We ran DFT-LDA on CuAs2O4 (P42/mbc) (remark: doubtful: the run may have ended in a false, metastable or unconverged electronic or spin state) and found that its largest spin moment on one atom is 0.000 μB. When CdHgAsCl (P3m1) (pressure: 0.5 GPa) is calculated with GGA-PBE, the lattice constant a is 4.507 Å, the lattice constant c is 7.045 Å, the density is 5.674 g/cm³, the mean distance to the nearest neighbour is 2.630 Å and the mean distance from the As site to its 4 nearest neighbours is 2.599 Å. When BaLa2FeO6 (R-3) is calculated with GGA-PBEsol, the volume is 14.8 Å³ per atom. We ran rVV10 on TiSnS4 (P-6m2) and found that its energy of formation is -0.72 eV per atom. Measurements on NiS (R3m) find a volume of 13.96 Å³/atom (diffraction). We ran DFT-LDA on millerite (NiS) (R3m) and found that its volume is 12.8 Å³ per atom. When GeFe2O4 (Fd-3m) is measured, the ordered moment is 4.05 μB (for Fe, the largest amplitude of a modulated moment, at 1.8 K, by neutron diffraction, on a powder). We ran r²SCAN on GeFe2O4 (Fd-3m) (spins ferromagnetic) and found that its density of states within about 0.4 eV of the Fermi level is 0.381 states/eV per atom, its spin polarisation near the Fermi level is -98.50 % and its largest spin moment on one atom is 3.632 μB. We ran GGA-PBE on Ti3Ta3Al2C4 (P3m1) (remark: doubtful: it includes the strain energy of another functional's geometry) and found that its energy of formation is -0.74 eV per atom. When unstrained Si3N4 (γ, spinel, Fd-3m) is measured, the density is 4.03 g/cm³. We ran GGA-PBE on γ-Si3N4 (Fd-3m) (+0.5% biaxial strain in the (001) plane) and found that its density is 3.920 g/cm³, its mean distance to the nearest neighbour is 1.818 Å, its shortest distance from Si to its first shell of neighbours is 1.791 Å, its longest distance from Si to its first shell of neighbours is 1.898 Å and its strain normal to the (001) plane is -0.355 %. We ran PW91 on LiFe6Ge3Si (R3m) ([0001] axis strained uniaxially by -3.6%) and found that its density of states within about 0.4 eV of the Fermi level is 0.777 states/eV per atom, its spin polarisation near the Fermi level is -52.52 % and its largest spin moment on one atom is 1.617 μB. As measured, WS2 (P63/mmc) has a highest zone-centre phonon of 438 cm⁻¹ (at 300 K, by infrared reflectance, on a pressed pellet). When WS2 (P63/mmc) ((0001) in-plane biaxial strain of +2.4%, no out-of-plane cell relaxation) is calculated with PBE+D3(BJ) (remark: without LO-TO splitting), the top optical phonon is 426 cm⁻¹. Experimentally, Cs2NaBiF6 (Fm-3m) has a = 9.19 Å (diffraction). When elpasolite Cs2NaBiF6 (Fm-3m) is calculated with GGA-PBEsol, the density is 5.313 g/cm³, the mean distance to the nearest neighbour is 2.460 Å, the lattice constant a is 9.145 Å and the mean distance from the Bi site to its 6 nearest neighbours is 2.260 Å. When Hf4Ti3N7 (C2/m) (+1% uniaxial strain along [010]) is calculated with r²SCAN, the volume is 10.8 Å³ per atom.